DFT results

rhombohedral PbGeSi<sub>4</sub>N<sub>8</sub> (R3m, no. 160) | PET-MAD-S 1.6 (machine-learned potential) (remark: without LO-TO splitting) | maximum zone-center phonon frequency (no LO-TO splitting): 894 cm-1
Pt2AgIn (P4/mmm) | MACE-MPA-0 (machine-learned potential) (remark: without LO-TO splitting) | maximum zone-center phonon frequency (no LO-TO splitting): 161 cm-1
zinc-blende GaSb (F-43m), +1.5% uniaxial strain along [111] | DFT (LDA) (remark: without LO-TO splitting) | maximum zone-center phonon frequency (no LO-TO splitting): 226 cm-1 [measured: unstrained GaSb (zinc blende, F-43m): highest zone-centre phonon = 225.6 cm⁻¹ (Raman scattering)]
monoclinic PtNi<sub>3</sub>GeSi<sub>3</sub> (Pm, no. 6) | SevenNet-l3i5 (machine-learned potential) (remark: without LO-TO splitting) | maximum zone-center phonon frequency (no LO-TO splitting): 387 cm-1
galena (PbS) (Fm-3m, no. 225), ε_[001] = -1.2%, uniaxial | DFT (r2SCAN) (remark: without LO-TO splitting) | maximum zone-center phonon frequency (no LO-TO splitting): 89 cm-1 [measured: unstrained PbS (Fm-3m): highest zone-centre phonon = 65 cm⁻¹ (at 300 K)]
niccolite (NiAs), under biaxial strain of -2.4% in the (0001) plane | SevenNet-0 (machine-learned potential) (remark: without LO-TO splitting) | maximum zone-center phonon frequency (no LO-TO splitting): 200 cm-1
trigonal SiGe<sub>7</sub> (P3m1, no. 156), -4.5% uniaxial deformation along [0001], cell otherwise fixed | Tersoff (force field) (remark: without LO-TO splitting) | maximum zone-center phonon frequency (no LO-TO splitting): 458 cm-1
orthorhombic Ta<sub>2</sub>S<sub>5</sub> (Cmmm, no. 65) | SevenNet-l3i5 (machine-learned potential) (remark: without LO-TO splitting) | maximum zone-center phonon frequency (no LO-TO splitting): 376 cm-1
WPBr, two-dimensional crystal | DFT-PBEsol (remark: without LO-TO splitting) | maximum zone-center phonon frequency (no LO-TO splitting): 354 cm-1
rhombohedral Ge<sub>7</sub>Si<sub>3</sub> (R3m, no. 160) | Tersoff (force field) (remark: without LO-TO splitting) | maximum zone-center phonon frequency (no LO-TO splitting): 496 cm-1
trigonal HgZn<sub>3</sub>S<sub>4</sub> (P3m1, no. 156), +1.5% biaxial (0001) strain at constant perpendicular cell length | DFT-PBE (remark: without LO-TO splitting) | maximum zone-center phonon frequency (no LO-TO splitting): 310 cm-1
orthorhombic InGa<sub>2</sub>As<sub>2</sub>Sb (Imm2, no. 44), under biaxial strain of +1% in the (001) plane | DFT-PBEsol (remark: without LO-TO splitting) | maximum zone-center phonon frequency (no LO-TO splitting): 251 cm-1
cubic WO<sub>3</sub> (Pm-3m, no. 221), +2% uniaxial deformation along [001], cell otherwise fixed | MACE-MPA-0 (machine-learned potential) (remark: without LO-TO splitting) | maximum zone-center phonon frequency (no LO-TO splitting): 565 cm-1
rock-salt NaH | PBE+D3(BJ) (remark: without LO-TO splitting) | maximum zone-center phonon frequency (no LO-TO splitting): 564 cm-1 [measured: highest zone-centre phonon = 500.3 cm⁻¹ (powder, zone-centre TO phonon)]
rhombohedral Rb<sub>3</sub>CuO<sub>2</sub> (R-3c, no. 167) | SevenNet-0 (machine-learned potential) (remark: without LO-TO splitting) | maximum zone-center phonon frequency (no LO-TO splitting): 643 cm-1
β-Sn (I4<sub>1</sub>/amd, no. 141) | GFN1-xTB (tight binding) (remark: without LO-TO splitting) | maximum zone-center phonon frequency (no LO-TO splitting): 207 cm-1 [measured: highest zone-centre phonon = 125.1 cm⁻¹ (beta-Sn, body-centred tetragonal, 300 K, Raman scattering)]
tetragonal PbTiO<sub>3</sub> (P4mm, no. 99), ε_[100] = +3%, uniaxial | PET-OMAD-S (machine-learned potential) (remark: doubtful: the cells may differ in a second way, such as a distortion that only some of them made, so their differences needn't come from the stated change; without LO-TO splitting) | maximum zone-center phonon frequency (no LO-TO splitting): 572 cm-1 [measured: unstrained PbTiO3 (tetragonal perovskite, P4mm): highest zone-centre phonon = 626.8 cm⁻¹ (ceramic, 300 K, unpolarised Raman)]
L10 FeNi | PET-OMat-S (machine-learned potential) (remark: without LO-TO splitting) | maximum zone-center phonon frequency (no LO-TO splitting): 283 cm-1
TaNbN2 (Imm2) | DFT-PBE (remark: without LO-TO splitting) | maximum zone-center phonon frequency (no LO-TO splitting): 578 cm-1
hexagonal HfVN<sub>2</sub> (P-6m2, no. 187) | DFT-PBE (remark: without LO-TO splitting) | maximum zone-center phonon frequency (no LO-TO splitting): 641 cm-1
tetragonal CoPtMnNi (P4mm, no. 99) | PET-OMat-S (machine-learned potential) (remark: doubtful: it relaxed to a cell whose proportions differ from the given one's by over 8%; without LO-TO splitting) | maximum zone-center phonon frequency (no LO-TO splitting): 264 cm-1
rock-salt ZrN (Fm-3m) | vdW-DF-cx (remark: without LO-TO splitting) | maximum zone-center phonon frequency (no LO-TO splitting): 493 cm-1
ZrS<sub>2</sub>, two-dimensional crystal, +0.75% uniaxial strain along the shortest lattice vector | PET-OMAD-S+D3(BJ) (machine-learned potential) (remark: without LO-TO splitting) | maximum zone-center phonon frequency (no LO-TO splitting): 341 cm-1
calcite-type ScBO3 (R-3c) | DFT-PBEsol (remark: without LO-TO splitting) | maximum zone-center phonon frequency (no LO-TO splitting): 1216 cm-1
monoclinic Li<sub>4</sub>YNbN<sub>4</sub> (P2/m, no. 10) | PET-OMat-S (machine-learned potential) (remark: without LO-TO splitting) | maximum zone-center phonon frequency (no LO-TO splitting): 626 cm-1
cubic Sc<sub>3</sub>BSn (Pm-3m, no. 221) | DFT (LDA) (remark: without LO-TO splitting) | maximum zone-center phonon frequency (no LO-TO splitting): 483 cm-1
tetragonal FeCo<sub>2</sub>PdNi<sub>4</sub> (P-4m2, no. 115) | MACE-MPA-0 (machine-learned potential) (remark: without LO-TO splitting) | maximum zone-center phonon frequency (no LO-TO splitting): 241 cm-1
InGaSe<sub>2</sub>, two-dimensional crystal, uniaxial strain ε<sub>yy</sub> = +0.8%, y in-plane and ⊥ shortest lattice vector | PET-OMat-S (machine-learned potential) (remark: without LO-TO splitting) | maximum zone-center phonon frequency (no LO-TO splitting): 252 cm-1
In3Al5N8 (Pm), on the lattice of Ga3Al5N8 | DFT (r2SCAN) (remark: without LO-TO splitting) | maximum zone-center phonon frequency (no LO-TO splitting): 925 cm-1
hexagonal WRh (P-6m2, no. 187) | DFT-PBEsol (remark: without LO-TO splitting) | maximum zone-center phonon frequency (no LO-TO splitting): 184 cm-1
tetragonal SrAg<sub>2</sub>Si<sub>2</sub> (I4/mmm, no. 139), under biaxial strain of +1% in the (001) plane | DFT-PBEsol (remark: without LO-TO splitting) | maximum zone-center phonon frequency (no LO-TO splitting): 397 cm-1
cubic AuPdPtSn (F-43m, no. 216) | MACE-MPA-0 (machine-learned potential) (remark: without LO-TO splitting) | maximum zone-center phonon frequency (no LO-TO splitting): 136 cm-1